formula, symmetry, system, theory, remark, result, expt.
CdZn3S4, "P-43m, No. 215", -, "r2SCAN+U, scaled to measurement", -, energy of Mn²⁺'s emission from r2SCAN+U 2.25 eV, -
MgPt3, Pm-3m, -, r²SCAN, -, volume 15.2 Å³ per atom, MgPt3 (P4/mmm): volume = 14.00 Å³/atom (diffraction)
YAg3Te3, R-3, (2-1-16) surface, r²SCAN, -, surface energy 0.34 J/m², -
PtIn8(PF6)7F6, P1, (100) surface, r²SCAN, perhaps lowered by a distortion, surface energy 0.13 J/m², -
Ba2Bi, "I4/mmm, No. 139", -, optB88-vdW, -, formation energy -0.88 eV per atom, -
Cu2HgSnSe3S, "Cm, No. 8", -, r²SCAN, -, density 6.24 g/cm³; energy above competing phases 11 meV/atom; cohesive energy 3.10 eV/atom, -
Be2GeSiN4, "I-4, No. 82", In dopant on a Si site, "the study of a defect (r2SCAN, against HSE06's band edges)", -, "defect's formation energy in mid-gap, under the growth that favours it 2.97 eV", -
AgGaTeS, "Cc, No. 9", Sb dopant on a Te site, "r2SCAN+rVV10, against HSE06's band edges", -, "defect's donor level, below the conduction-band bottom 1.54 eV; defect's acceptor level, above the valence-band top 0.81 eV; defect's deepest level, from the nearer band edge 0.81 eV; peak of the defect's emission 0.66 eV; defect's classical barrier to capture 0.69 eV", -
Ca3YTe4, "R-3m, No. 166", -, r2SCAN+rVV10, -, theoretical band gap 0.00 eV, -
Pr2PdBi4, "P-4m2, No. 115", -, r2SCAN+rVV10, 4f levels left out, theoretical band gap 0.00 eV, -
La7ScTi8Sb8O48, "P312, No. 149", (11-20)-oriented surface, r²SCAN, perhaps lowered by a distortion, surface energy 2.04 J/m², -
BaPt3Cu2, "P6/mmm, No. 191", -, r2SCAN with the RPA's correction, -, mean energy of a set of vacancies with the RPA's correction 1.62 eV, -
CoNi3Ge4, P21/m, "(10-2) surface, no spin", RPBE, -, work function 4.67 eV, -
MgZnO2, "P3m1, No. 156", -, HSE, or more, "least vertical distance from the electrons' band to the next, near its edge, in HSE06 3 eV; least vertical distance from the electrons' band to the next, near its edge, in HSE06, up to 5 eV 5.00 eV", -
Mn3Fe2, "R-3m, No. 166", (11-26)-oriented surface, r²SCAN, -, work function 3.82 eV, -
Cu3Ti-type Cu3Sn, -, S interstitial defect, r²SCAN, with the framework broken, binding energy of one added S atom -1.34 eV, -